- orthorhombic AlAg₅ (space group Cmmm), neutral Ag vacancy (site 1 of 3), supercell of 36 atoms: BEEF-vdW (remark: doubtful) density of states N(E) averaged over approximately EF ± 0.4 eV 0.309 states/eV per atom
- trigonal LiNaSiH₆ (space group P312): PBEsol+D3(BJ) calculated widest band gap in the vicinity of the Fermi level 2.150 eV, calculated E_LUMO − E_HOMO 2.150 eV
- (101̄1) rhombohedral Sc₄S surface (space group R3̄m), 8.8 Å slab: GGA-PBEsol (remark: doubtful: the cells may differ in a second way, such as a distortion that only some of them made, so their differences needn't come from the stated change) density of states N(E) averaged over approximately EF ± 0.2 eV 1.411 states/eV per atom
- NiScMg, slab cut parallel to the (001) plane, approximately 8 Å thick, indexed in the unit cell of the ordered structure: MS-PBEl work function φ 3.55 eV
- tetragonal VK₃O₄ (space group I4̄2m): GGA-PBEsol atomic volume 19.8 Å3/atom [expt.: volume = 17.82 Å³/atom (diffraction)]
- Pd₄Nb₅As₄, slab cut parallel to the (110) plane, thickness t ≈ 7 Å: optB88-vdW density of states N(E) averaged over approximately EF ± 0.2 eV 0.464 states/eV per atom
- Sc10Ge3Te3 (space group P31m), As substituting for Ge, 1 in 9: HSE density of states N(E) averaged over approximately EF ± 0.4 eV 0.598 states/eV per atom
- tetragonal Pd₃Mo (space group I4/mmm), neutral Mo-on-Pd antisite defect (site 2 of 2), supercell of 36 atoms: r²SCAN density of states N(E) averaged over approximately EF ± 0.4 eV 0.788 states/eV per atom
- orthorhombic TiW₂HfO₈ (space group Cmm2): r²SCAN density of states N(E) averaged over approximately EF ± 0.4 eV 0.331 states/eV per atom
- orthorhombic Ga₃Pt₄Ba₂Sb (space group C222), Pt-site Zn (site 1 of 3), 1 out of 12: HSE substitution energy E_sub 1.32 eV
- (001) monoclinic Zn₅Mn₂ surface (space group C2/c), 10.2 Å slab: HISS (remark: not the ground state) work function φ 3.77 eV
- tetragonal Pb₂OF₂ (space group P4₂/nmc): HSE ΔEf -1.87 eV/atom
- hcp Ag: HISS density of states N(E) averaged over approximately EF ± 0.4 eV 0.230 states/eV per atom
- (010) monoclinic CoLaC₂ surface (space group Cc), 8.1 Å slab: r2SCAN+rVV10 VBM depth below vacuum 2.95 eV
- triclinic SnPb₃S₄ (space group P1̄), neutral Pb-on-Sn antisite defect, 32-atom supercell, referenced to the pure elements: optB88-vdW (remark: doubtful: it includes the strain energy of another functional's geometry) defect formation energy -0.25 eV
- HfTi4N5 (space group I4/mmm), (110) surface, 8.6 Å film: GGA-PBEsol density of states N(E) averaged over approximately EF ± 0.2 eV 0.475 states/eV per atom
- BaSrCd2Sb2Br2 (space group P2/m): GGA-PBEsol ΔH_mix relative to SrCdSbBr (R3̄m) and BaCdSbBr (R3̄m) 0.138 meV per atom
- hexagonal TaTi₅ (space group P6̄2m): PET-OMat-S (machine-learned potential) (remark: without LO-TO splitting) highest-frequency Γ mode without LO–TO splitting 262 cm-1
- monoclinic Ta₃Si₅C₈ (space group Pm), Si-site In (site 3 of 5), 1 out of 10: HSEsol density of states N(E) averaged over approximately EF ± 0.4 eV 0.268 states/eV per atom
- monoclinic In₄PdLa (space group P2₁/m), In-site Cd (6-fold site), 1 out of 16: HSE density of states N(E) averaged over approximately EF ± 0.4 eV 0.289 states/eV per atom
- Ti4MoNi (space group P4/mmm), (110) surface, 8.7 Å film: mBEEF density of states N(E) averaged over approximately EF ± 0.2 eV 1.271 states/eV per atom
- monoclinic ReInSr₂O₆ (space group P2₁/c): BLYP density of states N(E) averaged over approximately EF ± 0.4 eV 0.343 states/eV per atom, spin polarization around the Fermi energy 89.87 %, maximum local spin moment 1.320 Bohr magnetons
- U2RuC2 (space group I4/mmm), (001) surface, 6.2 Å film: PET-OMat-S (machine-learned potential) surface energy γ 1.84 J/m^2
- trigonal Zn₂CaSb₂ (space group P3̄m1): PET-MAD-S 1.6 (machine-learned potential) ΔEf -0.58 eV/atom
- K2CdGeSe4 (space group I-42m), (100) surface, 7.9 Å film: r2SCAN+D3(BJ) CBM depth below vacuum 3.41 eV
- triclinic MoTiW₂Te₈ (space group P1), Mo-site Al, 1 out of 4: r2SCAN+rVV10 density of states N(E) averaged over approximately EF ± 0.4 eV 0.404 states/eV per atom
- triclinic VAg₂AsO₆ (space group P1̄), As-site Ge, 1 out of 4: GGA-PBEsol (remark: doubtful: the moment doesn't fit the electron count, so bands are partly filled on this k-mesh) calculated widest band gap in the vicinity of the Fermi level 1.229 eV, calculated E_LUMO − E_HOMO 0.000 eV
- monoclinic Rb₅KBr₆ (space group Cm): GGA-PBEsol ΔEf -1.84 eV/atom
- (010) monoclinic SnGeSeTe surface (space group Cc), 4.2 Å slab: DFT-LDA VBM depth below vacuum 4.86 eV
- (010) monoclinic Bi₄In₂Ba₃ surface (space group C2/m), 7.4 Å slab: r²SCAN VBM depth below vacuum 3.47 eV
- (001) tetragonal Zr₄ScN₄ surface (space group I4/m), 9.1 Å slab: TASK calculated VBM–CBM gap 0.00 eV
- monoclinic WNbS₃Se (space group P2₁/m), two-dimensional structure, 1 layer thick: r2SCAN+rVV10+SOC (remark: doubtful: it includes the strain energy of another functional's geometry) ΔEf -0.97 eV/atom